MgMnO$_{4}$Zn$_{2}$ (No. 156)
functional: r²SCAN+U+rVV10
D$_{calc}$: 4.71 g/cm3
decomposition energy (negative if stable): 45 meV per atom

F$_{5}$MnNi (No. 71)
functional: r²SCAN+U
largest atomic magnetic moment: 3.27 μB
spontaneous magnetization: 0.00 T
magnetic energy difference ΔE = E$_{other}$ − E$_{FM}$ (lowest-energy other order): -9.7 meV per magnetic atom

NaAlSiS4 (I-4)
functional: DFT-PBE
calculated minimum vertical gap between the valence and conduction bands: 3.92 eV

LaInBr4 (Pmc21)
functional: DFT-HSE06
calculated minimum vertical gap between the valence and conduction bands: 3.24 eV

ScCrB4 (Cmmm)
functional: DFT-PBE
net magnetic moment μ: 0.00 μB per atom

CsF$_{5}$Zn$_{2}$ (No. 189)
functional: DFT-PBE
D$_{calc}$: 4.34 g/cm3
decomposition energy (negative if stable): 34 meV per atom
cohesive energy: 3.49 eV atom⁻¹

Ba$_{2}$Cl$_{6}$Ru (No. 225)
functional: DFT-HSE06
calculated minimum vertical gap between the valence and conduction bands: 3.20 eV

AuCs$_{3}$Se$_{2}$ (No. 167), temperature: 300
functional: Boltzmann equation in PET-MAD (on a structure that the potential relaxed and DFT didn't)
MLIP-BTE mean free path Λ$_{50}$ at 50% thermal conductivity accumulation at 300 K: 15.3 nm

Ca$_{4}$FeO$_{5}$ (No. 166)
functional: r²SCAN+rVV10
formation enthalpy: -2.86 eV atom⁻¹

RbCuSe (P63/mmc)
functional: DFT-PBE
D$_{calc}$: 4.67 g/cm3
decomposition energy (negative if stable): -5 meV per atom
cohesive energy: 2.96 eV atom⁻¹

ErGaO$_{3}$ (No. 62)
functional: DFT-PBE
remark: 4f levels left out
calculated E$_{gap}$: 3.65 eV

NaSe$_{2}$V (No. 166)
functional: DFT-r2SCAN
largest atomic magnetic moment: 1.87 μB
spontaneous magnetization: 0.28 T
magnetic energy difference ΔE = E$_{other}$ − E$_{FM}$ (lowest-energy other order): 0.0 meV per magnetic atom

Hg$_{4}$NiPd (No. 123)
functional: DFT-r2SCAN
volume: 20.8 Å3/atom

PtS2Cl6 (P-1)
functional: HSE06 with spin-orbit coupling
calculated E$_{gap}$: 2.92 eV

chalcopyrite zinc silicon arsenide
functional: DFT-HSE06
calculated E$_{gap}$: 1.78 eV
observed: band gap 1.74 eV (experimental pseudodirect gap quoted from Landolt-Börnstein)

As$_{6}$Fe$_{5}$Ni (No. 12)
functional: DFT-r2SCAN
decomposition energy (negative if stable): 42 meV per atom
DOS at the Fermi level: 0.30 per eV per atom

Ba$_{3}$Nb$_{4}$O$_{13}$ (No. 139), no spin
functional: DFT-r2SCAN
volume: 14.1 Å3/atom

RbTaOF4 (Immm)
functional: r²SCAN+rVV10
formation enthalpy: -3.39 eV atom⁻¹

Be$_{3}$O$_{4}$Sr (No. 190)
functional: DFT-PBE
calculated minimum vertical gap between the valence and conduction bands: 4.12 eV

O$_{3}$Rb$_{2}$Sn$_{2}$ (No. 166)
functional: a learned potential, harmonic, on a structure that the potential relaxed and DFT didn't
frequency of the softest zone-centre optic mode with a machine-learning interatomic potential (negative when imaginary): 56 cm-1
highest Γ-point phonon frequency without LO-TO splitting (machine-learning potential): 718 cm-1
lowest phonon frequency at cell-doubling wavevectors from a machine-learning potential (negative if imaginary): 42 cm-1
imaginary soft-mode frequency from an ML potential (most negative value, 0 if none): 0 cm-1
maximum phonon frequency (machine-learning potential): 755 cm-1
average phonon frequency from a machine-learning interatomic potential: 210 cm-1

Fe2CuNaTe3S (Cm)
functional: a study of an altermagnet's splitting in HSE06 (with r²SCAN's k-mesh correction)
remark: from a coarse k-mesh
HSE06-calculated average altermagnetic (AM) splitting of opposite-spin bands: 0.069 eV

KO$_{5}$PTc (No. 15)
functional: DFT-r2SCAN
D$_{calc}$: 4.09 g/cm3
cohesive energy: 5.16 eV atom⁻¹

Li2Ca2(CO3)3 (Cm)
functional: DFT-PBE
formation enthalpy: -2.10 eV atom⁻¹

KBaAg2O4 (P4/mmm)
functional: DFT-r2SCAN
net magnetic moment μ: 0.00 μB per atom